Computed values

AlRb2H5 in P4/mmm, tetragonal
functional: PET-OMAD-S (machine-learned potential)
formation energy from the elements: -0.25 eV/atom

MgGeO3 in R32, rhombohedral
functional: r²SCAN
formation energy from the elements: -2.34 eV/atom
expt.: MgGeO3 (phase not stated): formation enthalpy -1208.3 kJ/mol (298 K)

TiSnF6 in Fm-3m, cubic
functional: GGA-PBEsol
bulk modulus B0: 58 GPa

Cd2PbZnSTe3 in Amm2
functional: LDA
formation energy from the elements: -0.29 eV/atom

IrGaAl2 in Cmcm
functional: BEEF-vdW
formation energy from the elements: -0.51 eV/atom

MoHfC2 in R3m, rhombohedral
functional: r2SCAN+SOC
formation energy from the elements: -0.59 eV/atom

PdSrF6 in Fm-3m, cubic, biaxially strained by +2% in the (001) plane
functional: HSE
calculated direct gap Eg,dir: 4.457 eV
E_strained − E_unstrained: 4.649 meV atom⁻¹
mean in-plane stress (negative in compression): 2.304 GPa

CdCu2SiSTe2Se in Cm, monoclinic
functional: PET-OMAD-S (machine-learned potential)
softest optical mode frequency at q = 0 (negative if unstable): 40.86 cm^-1

AuRb5O2Te in P4/mmm, tetragonal
functional: mBEEF
calculated band-gap energy: 1.36 eV

Ni4Cu3Ge2 in P-3m1, trigonal
functional: MS0
electronic DOS in a window of about ±0.2 eV centered on the Fermi energy: 0.547 states/eV per atom

infinite-layer CuSrO2 in P4/mmm, tetragonal, uniaxially strained by +3.6% along [110], zero transverse strain
functional: MGGAC
electronic DOS in a window of about ±0.2 eV centered on the Fermi energy: 0.188 states/eV per atom
mean magnitude of the group velocity on the Fermi surface: 6.513 10⁵ m/s

AgTlTe in Pnma
functional: GGA-PBEsol
formation energy from the elements: -0.17 eV/atom
expt.: formation enthalpy -63.59 kJ/mol, or -0.2197 eV/atom (298 K, EMF)

BiSb3Se6 in Cm
functional: rVV10
bulk modulus B0: 34 GPa

YLa2Al in I-4m2, tetragonal
functional: HSE
calculated band-gap energy: 0.00 eV

NbV2N in C2/m
functional: mBEEF
calculated band-gap energy: 0.00 eV

ScBa2O3Cl in P4/nmm, tetragonal
functional: r²SCAN
formation energy from the elements: -3.32 eV/atom

In6N2P2SbAs in P1, triclinic
functional: GGA-PBEsol
formation energy from the elements: 0.01 eV/atom

RuLuNaH6 in F-43m, cubic, under +4.5% shear between [110] and [001]
functional: HSE
calculated direct gap Eg,dir: 4.068 eV

Ta2MoAu in Fm-3m
functional: PBEsol+DMFT
largest paramagnetic-state d-shell local moment at long times: 0.084 Bohr magnetons
maximum instantaneous local moment of a d shell: 1.640 Bohr magnetons
effective mass enhancement: 1.014

GaCuCl4 in I-4, tetragonal, biaxially strained by +2% in the (001) plane, cell otherwise fixed
functional: LMBJ
calculated band-gap energy: 2.70 eV

Li2Ga in Cmcm
functional: r²SCAN
softest optical mode frequency at q = 0 (negative if unstable): 70.02 cm^-1

GaCoBa2 in R3m, rhombohedral, [11-20] axis strained uniaxially by -0.5%
functional: GGA-PBEsol
electronic DOS in a window of about ±0.2 eV centered on the Fermi energy: 1.167 states/eV per atom
E_strained − E_unstrained: 0.014 meV atom⁻¹
uniaxial stress (tension positive): -0.024 GPa

Al2BP3 in P3m1, trigonal, biaxially strained by -1.5% in the (0001) plane, cell otherwise fixed
functional: r²SCAN
mean NN distance: 2.154 Å
shortest B–X distance (X in the first shell): 1.966 Å
maximum first-shell bond length around boron: 2.166 Å

Cu5Co in P2/m, monoclinic
functional: LDA
calculated band-gap energy: 0.00 eV

Al3NiPt2 in R3m, rhombohedral, biaxially strained by +0.5% in the (11-20) plane
functional: GGA-PBEsol
electronic DOS in a window of about ±0.2 eV centered on the Fermi energy: 0.466 states/eV per atom
E_strained − E_unstrained: 0.222 meV atom⁻¹
mean in-plane stress (negative in compression): 0.463 GPa

MoNbAs2 in P3m1, trigonal
functional: PET-OMat-S (machine-learned potential)
bulk modulus B0: 163 GPa

InLiSeS in I212121, orthorhombic
functional: r²SCAN
calculated band-gap energy: 2.40 eV

Mg2SiSe4 in I-42m, tetragonal
functional: r2SCAN+SOC
remark: doubtful
directional harmonic mean hole mass ⟨1/mh*⟩⁻¹: 1.268 mₑ

CrRbF6 in R-3, rhombohedral, biaxially strained by -1.2% in the (0001) plane
functional: mBJ
magnetic moment: 0.12 μB per atom

CsAlMo2O8 in P-3m1
functional: HSE06+BSE
binding energy of the first direct exciton: 2.456 eV
energy of the lowest optically active exciton: 3.745 eV
refractive index at 589 nm including excitonic effects: 1.789

AlBN2 in Cm, monoclinic, biaxially strained by +0.75% in the (001) plane
functional: HSE
calculated direct gap Eg,dir: 4.795 eV

Ni3Ta in P63/mmc, hexagonal
functional: r²SCAN
electronic DOS in a window of about ±0.2 eV centered on the Fermi energy: 0.489 states/eV per atom